BaNiSi [Pnma] by r²SCAN => mean atomic volume 25.6 Å³/atom
PrMg<sub>2</sub> [I4/mmm] by r²SCAN => mean atomic volume 27.4 Å³/atom; vs experiment: PrMg2 (Fd-3m): volume = 27.33 Å³/atom (diffraction)
calcium wolframate (CaWO<sub>4</sub>) [I4<sub>1</sub>/a] by rev-vdW-DF2 => mean atomic volume 13.0 Å³/atom; vs experiment: volume = 13.03 Å³/atom (diffraction)
FeB-type hafnium monosilicide by r²SCAN => mean atomic volume 16.9 Å³/atom; vs experiment: volume = 16.97 Å³/atom (diffraction)
La<sub>2</sub>Pt<sub>2</sub>InPbGe<sub>2</sub> [Immm] by r²SCAN => mean atomic volume 23.4 Å³/atom
AlTeI [Pnnm] by r2SCAN+rVV10 => mean atomic volume 36.0 Å³/atom
pyrite-type platinum diphosphide [Pa-3] by r2SCAN+rVV10 => mean atomic volume 15.5 Å³/atom; vs experiment: volume = 15.40 Å³/atom (diffraction)
HeTi<sub>8</sub> [P3m1], no spin by r²SCAN => mean atomic volume 16.3 Å³/atom
AgBa<sub>2</sub>O<sub>2</sub>I [R-3m] by r2SCAN+rVV10 => mean atomic volume 28.3 Å³/atom
CeSbNSe<sub>2</sub> [P4/nmm] by r2SCAN+rVV10 => mean atomic volume 22.9 Å³/atom
NiCu<sub>3</sub>Al<sub>7</sub> [R3m] by r²SCAN => mean atomic volume 14.9 Å³/atom
CaPd2Sb [Fm-3m] by r²SCAN => mean atomic volume 19.1 Å³/atom
hP6-tungsten diboride by r²SCAN => mean atomic volume 9.6 Å³/atom; vs experiment: WB2 (P6/mmm): volume = 8.03 Å³/atom (diffraction)
La<sub>2</sub>RuPd [Amm2] by r²SCAN => mean atomic volume 24.4 Å³/atom
TlBi2Cl7 [P-1] by r2SCAN+rVV10 => mean atomic volume 28.5 Å³/atom
BeCN2 [Pbcm] by r2SCAN+rVV10 => mean atomic volume 8.8 Å³/atom
rocksalt radium selenide by r2SCAN+rVV10 => mean atomic volume 39.4 Å³/atom
ThIrTe [P4/nmm] by r2SCAN+rVV10 => mean atomic volume 25.7 Å³/atom
PaRu<sub>3</sub>Be [Pm-3m], no spin by r²SCAN => mean atomic volume 14.9 Å³/atom
Pd<sub>7</sub>SnS [Amm2] by GGA-PBEsol => mean atomic volume 15.2 Å³/atom
barium zinc oxide (BaZnO<sub>2</sub>) [P3<sub>1</sub>21] by r²SCAN => mean atomic volume 16.8 Å³/atom; vs experiment: volume = 17.00 Å³/atom (diffraction)
RbAcTe<sub>2</sub> [R-3m] by r2SCAN+rVV10 => mean atomic volume 43.1 Å³/atom
Nb<sub>3</sub>Re [Fm-3m] by r²SCAN => mean atomic volume 16.9 Å³/atom
LiBiO<sub>2</sub> [P4/nmm] by r2SCAN+rVV10 => mean atomic volume 13.7 Å³/atom; vs experiment: LiBiO2 (Ibam): volume = 14.51 Å³/atom (diffraction)
BaPaIr<sub>2</sub> [Pmmn] by r²SCAN => mean atomic volume 25.8 Å³/atom
BaPaRhIr [P2<sub>1</sub>/m] by r²SCAN => mean atomic volume 25.0 Å³/atom
ScOsGe [P-62m] by r²SCAN => mean atomic volume 16.1 Å³/atom
CaAuCl [R-3m] by r²SCAN => mean atomic volume 27.1 Å³/atom
Nb2TeSe2O13 [C2] by HSE06+D3 => mean atomic volume 14.0 Å³/atom
Th<sub>2</sub>COF<sub>2</sub> [P2/m] by r2SCAN+rVV10 => mean atomic volume 15.9 Å³/atom
6R-calcium disilicide by r²SCAN => mean atomic volume 21.9 Å³/atom; vs experiment: CaSi2 (P-3m1): volume = 22.25 Å³/atom (diffraction)
BaPdAs [P2<sub>1</sub>3] by r²SCAN => mean atomic volume 26.0 Å³/atom